DFT results

DFT-PBEsol predicts that chalcostibite copper antimony disulfide (pressurized to 6 GPa) (remark: without LO-TO splitting) has a highest-frequency Γ mode without LO–TO splitting of 385 cm^-1. In experiments on CuSbS2 (chalcostibite, Pnma), the highest zone-centre phonon is 335 cm⁻¹ (film, Raman).